First-principles data

compound; space group; system; experiment; theory; remark; result
antifluorite magnesium stannide; Fm-3m; -; volume 25.80 Å³/atom (diffraction); DFT (r2SCAN); -; volume 25.6 Å³/atom
PbCd3Se4; Cm; -2.4% biaxial strain in the (100) plane; -; PET-OMat-S+D3(BJ) (machine-learned potential); -; "energy relative to the unstrained cell 6.341 meV/atom; mean in-plane stress, positive in tension -1.236 GPa"
GaAlSb2; Ima2; -; -; DFT-PBE; doubtful: the gap is so narrow that the bands may be inverted; electron effective mass 0.02 m_e
In4P3As; Cm; -; -; PET-OMAD-S (machine-learned potential); -; formation energy -0.20 eV/atom
HfTiCoSi2; I-4m2; -; -; PW91; -; "density of states within about 0.2 eV of the Fermi level 0.803 states/eV per atom; spin polarisation near the Fermi level 37.03 %; largest spin moment on one atom 0.756 μB"
Sn3GeSi2N8; Pm; under biaxial strain of -3.6% in the (001) plane; -; DFT-PBEsol; -; electron effective mass 0.24 m_e
T′-La2PdO4; -; at p = 8 GPa; La2PdO4 (I4/mmm) at ambient pressure: volume 14.82 Å³/atom (diffraction); DFT (r2SCAN); -; volume 14.1 Å³/atom
Ge4STeSe2; Pm; (001) plane strained biaxially by -1.5%, remaining dimensions unchanged; -; DFT-PBEsol; -; electron effective mass 0.24 m_e
Sn2Ge2SSe3; Pm; -; -; optB88-vdW; -; hole mass (harmonic mean over directions) 0.444 m_e
TaNb2P3; Immm; -; -; DFT-PBEsol; -; volume 15.9 Å³/atom
Sr3CoVO7; Aea2; -; -; DFT (r2SCAN); -; largest spin moment on one atom 2.790 μB
Nb2Mo; P-3m1; -; -; PET-OMAD-S (machine-learned potential); without LO-TO splitting; highest zone-center phonon 187 cm-1
TaNbO5; Pm; under uniaxial strain of +1.5% in the [001] direction; -; DFT-PBE; -; "longest distance from O to its first shell of neighbours 2.193 Å; mean transverse strain -0.644 %"
MnGeSSe; Pm; -; -; rev-vdW-DF2; -; magnetic moment 1.21 μB/atom
GeSiO4; P21; -; -; r²SCAN0; -; calculated band gap 7.54 eV
InGa3As2Sb2; R3m; -; -; DFT (LDA); -; formation energy -0.19 eV/atom
SrN2; I4/mmm; -; -; DFT-PBE; -; lowest optical phonon at the zone centre (negative if imaginary) 223.3 cm⁻¹
BaLaCo2O6; P4/mmm; +2% biaxial strain in the (001) plane; unstrained BaLaCo2O6 (P4/mmm): a = 3.9, c = 7.716 Å (X-ray powder diffraction); DFT-PBEsol; -; "lattice constant a 3.927 Å; lattice constant c 7.431 Å; density 7.102 g/cm³; mean distance to the nearest neighbour 2.068 Å; shortest distance from Ba to its first shell of neighbours 2.777 Å; longest distance from Ba to its first shell of neighbours 2.805 Å"
B1 rubidium chloride; -; -; band gap 8.2 eV (rocksalt, 80 K, direct, Γ15(3/2)-Γ1 interband threshold, optical absorption); revPBE; -; calculated band gap 4.91 eV
GaScN2; C2/m; -; -; DFT-PBE; -; volume 10.7 Å³/atom
Hf2TaNbN4; Pmm2; -; -; r²SCAN+rVV10; -; density of states within about 0.2 eV of the Fermi level 0.278 states/eV per atom
BaPbSn2O6; P4/mmm; under biaxial strain of -0.8% in the (001) plane; -; DFT-PBE; -; "lattice constant a 4.126 Å; lattice constant c 8.352 Å; density 7.918 g/cm³; mean distance to the nearest neighbour 2.239 Å; shortest distance from Sn to its first shell of neighbours 2.063 Å; longest distance from Sn to its first shell of neighbours 2.112 Å"
HfWO4; Pc; -; -; DFT-PBE; -; "lattice constant a 5.063 Å; lattice constant b 5.069 Å; lattice constant c 5.331 Å; density 10.59 g/cm³; mean distance to the nearest neighbour 2.059 Å; β of the conventional cell 102.2 °"
B3 aluminum phosphide; -; at p = 6 GPa; AlP (zinc blende, F-43m) at ambient pressure: band gap 2.43 eV (298 K); PW91; -; calculated band gap 1.48 eV
hexabromodisilane (SiBr3); C2/m; strained +2.25% in shear between [100] and [010]; -; r²SCAN+D3(BJ); without LO-TO splitting; highest zone-center phonon 554 cm-1
Ni2CuSn; F-43m; at p = 1.5 GPa; Ni2CuSn (Fm-3m) at ambient pressure: volume 13.05 Å³/atom (diffraction); MACE-MPA-0 (machine-learned potential); -; volume 13.2 Å³/atom
Sr3ZrHfTiO9; Amm2; at 12 GPa; -; rev-vdW-DF2; -; calculated band gap 2.66 eV
Pd3Mg3Al2; Pmm2; -; -; DFT-PBE; -; volume 16.5 Å³/atom
Al2NP; R3m; -3% biaxial strain in the (0001) plane; -; DFT-PBEsol; -; "energy relative to the unstrained cell 18.48 meV/atom; mean in-plane stress, positive in tension -5.276 GPa"
AgNS2; Imm2; -; -; r²SCAN+D3(BJ); -; longest distance from Ag to its first shell of neighbours 2.135 Å
Sr2PbSnO6; C2/m; under biaxial strain of +3% in the (001) plane; -; optB88-vdW; -; "energy relative to the unstrained cell 14.24 meV/atom; mean in-plane stress, positive in tension 5.054 GPa"
HfZrO4; Cmmm; +3% uniaxial strain along [100]; -; DFT-PBEsol; -; "longest distance from Hf to its first shell of neighbours 2.131 Å; mean transverse strain -0.378 %"